DFT results

1. Sc2Ru3Al (space group Cmmm), (100) surface, 4.3 Å film: DFT (PBEsol) WF 3.86 eV
2. Sn3O4 (space group P21/c), As_O center (site 1 of 2), site fraction 1/16: DSH (remark: doubtful: the moment doesn't fit the electron count, so bands are partly filled on this k-mesh) calculated maximum gap around the Fermi energy 1.001 eV, calculated occupied-unoccupied gap 0.000 eV, total spin moment per cell 0.750 μ_B, maximum atom-resolved spin moment 0.150 μ_B; vs lab value: Sn3O4 (P21/c): band gap = 2.46 eV (powder, nanostructure, UV-vis diffuse reflectance)
3. ZnLu2O4 (space group C2/m), neutral Lu_i center, 28-atom supercell, referenced to the pure elements: r2SCAN meta-GGA ΔE_f -1.04 eV
4. GaV2Ti2S8 (space group Imm2), (110) face, 4.8 Å thick film: DFT (PBEsol) average DOS within approximately ±0.2 eV of the Fermi level 0.486 states/eV per atom, spin polarization near the Fermi level 33.32 %, maximum atom-resolved spin moment 0.217 μ_B
5. ThNa2F6 (space group P-31m): PET-MAD-S 1.6 (machine-learned potential) wavenumber of the lowest-lying optical phonon at the Brillouin zone centre (negative if imaginary) 82.54 cm⁻¹
6. ZrLa2SrO6 (space group R3), N_O center (next to 1 Zr), dopant: N, 4.17%: HSE06 hybrid DFT calculated maximum gap around the Fermi energy 2.666 eV, calculated occupied-unoccupied gap 2.245 eV, total spin moment per cell 1 μ_B, maximum atom-resolved spin moment 0.726 μ_B
7. ZrIn2Se3 (space group P21/m), atomically thin sheet, 1 ML: HSE06 hybrid DFT calculated minimum vertical band gap 0.797 eV
8. GaAu3Sr2 (space group Pmm2), neutral Vac_Au center (next to 3 Au), 24-atom supercell: HSE12 average DOS within approximately ±0.4 eV of the Fermi level 0.425 states/eV per atom